DFT results

When Y2SSe2 (space group Immm) (-1.5% biaxial strain in the (100) plane) is calculated with DFT-r2SCAN, the lattice parameter a is 4.009 Å, the b lattice parameter is 5.586 Å, the lattice parameter c is 12.16 Å, the density ρ is 4.486 g/cm³, the mean nearest-neighbor separation is 2.779 Å and the minimum first-shell coordination distance d_min of Y is 2.761 Å.
When unstrained Li3Tl (Fe3Al type (D0_3), Fm-3m) is measured, a = 6.671 Å. When Li3Tl (space group Fm-3m) (-0.5% biaxial strain in the (111) plane) is calculated with DFT-r2SCAN, the lattice parameter a is 6.623 Å, the density ρ is 5.150 g/cm³, the mean nearest-neighbor separation is 2.863 Å, the minimum first-shell coordination distance d_min of Li is 2.863 Å, the distance from lithium to the furthest atom in its first coordination sphere is 2.883 Å and the lattice strain Δd/d0 of the (111) planes is 0.175 %.
We ran DFT-r2SCAN on LiLa2AuO2Te2 (space group P-4m2) (+1.5% biaxial strain in the (001) plane) and found that its lattice parameter a is 4.303 Å, its lattice parameter c is 9.522 Å, its density ρ is 7.241 g/cm³, its mean nearest-neighbor separation is 2.617 Å, its minimum first-shell coordination distance d_min of Te is 2.805 Å and its distance from tellurium to the furthest atom in its first coordination sphere is 2.805 Å.
When CaCdAsH (space group P6_3mc) (+0.5% uniaxial strain along [11-20]) is calculated with DFT-r2SCAN, the lattice parameter a is 4.351 Å, the lattice parameter c is 9.865 Å, the density ρ is 4.677 g/cm³, the mean nearest-neighbor separation is 2.228 Å, the minimum first-shell coordination distance d_min of H is 1.848 Å and the distance from hydrogen to the furthest atom in its first coordination sphere is 1.848 Å.
We ran DFT-PBEsol on InAu2AsS4 (space group P1) (at 6 GPa) and found that its lattice parameter a is 6.291 Å, its lattice parameter c is 6.039 Å, its density ρ is 7.710 g/cm³, its mean nearest-neighbor separation is 2.330 Å, its minimum first-shell coordination distance d_min of As is 2.268 Å and its distance from arsenic to the furthest atom in its first coordination sphere is 2.313 Å.
When NaLiSe (space group P4/nmm) is calculated with DFT-HSE06, the lattice parameter a is 4.196 Å, the lattice parameter c is 6.812 Å, the density ρ is 3.015 g/cm³ and the mean nearest-neighbor separation is 2.697 Å.
We ran DFT-r2SCAN on SnGeSeTe (space group R3m) (-1.5% biaxial strain in the (0001) plane) and found that its lattice parameter a is 4.142 Å, its lattice parameter c is 22.64 Å, its density ρ is 5.894 g/cm³, its mean nearest-neighbor separation is 2.804 Å, its minimum first-shell coordination distance d_min of Sn is 2.801 Å and its distance from tin to the furthest atom in its first coordination sphere is 2.801 Å.
In the lab, unstrained AlSb (cubic, F-43m) shows a density of 4.26 g/cm³ (298 K). We ran DFT-r2SCAN on AlSb (space group P42/mnm) (-1% uniaxial strain along [110]) and found that its lattice parameter a is 7.506 Å, its lattice parameter c is 4.394 Å, its density ρ is 3.991 g/cm³, its mean nearest-neighbor separation is 2.661 Å, its minimum first-shell coordination distance d_min of Al is 2.659 Å and its distance from aluminum to the furthest atom in its first coordination sphere is 2.694 Å.
When unstrained SrCu2O2 (I41/amd) is measured, a = 5.469, c = 9.826 Å (powder) and the density is 5.54 g/cm³ (single crystal, X-ray density, X-ray diffraction). When SrCu2O2 (space group I41/amd) (+1% uniaxial strain along [001]) is calculated with DFT-r2SCAN, the lattice parameter a is 5.431 Å, the lattice parameter c is 9.941 Å, the density ρ is 5.588 g/cm³, the mean nearest-neighbor separation is 1.972 Å, the minimum first-shell coordination distance d_min of Cu is 1.845 Å and the distance from copper to the furthest atom in its first coordination sphere is 1.845 Å.
When Cu2CdIn2Se5 (space group Cm) is calculated with DFT-r2SCAN, the lattice parameter a is 21.65 Å, the b lattice parameter is 4.161 Å, the lattice parameter c is 5.856 Å, the density ρ is 5.648 g/cm³, the mean nearest-neighbor separation is 2.477 Å and the β angle of the conventional unit cell is 105.6 °.
When LaZrPd2Sb2 (space group P-3m1) is calculated with DFT-r2SCAN, the lattice parameter a is 4.586 Å, the lattice parameter c is 7.468 Å, the density ρ is 8.382 g/cm³ and the mean nearest-neighbor separation is 2.840 Å.
We ran DFT-r2SCAN on GeSi2 (space group P-3m1) (at 1 GPa) and found that its lattice parameter a is 3.882 Å, its lattice parameter c is 9.498 Å, its density ρ is 3.451 g/cm³, its mean nearest-neighbor separation is 2.361 Å, its minimum first-shell coordination distance d_min of Ge is 2.382 Å and its distance from germanium to the furthest atom in its first coordination sphere is 2.396 Å.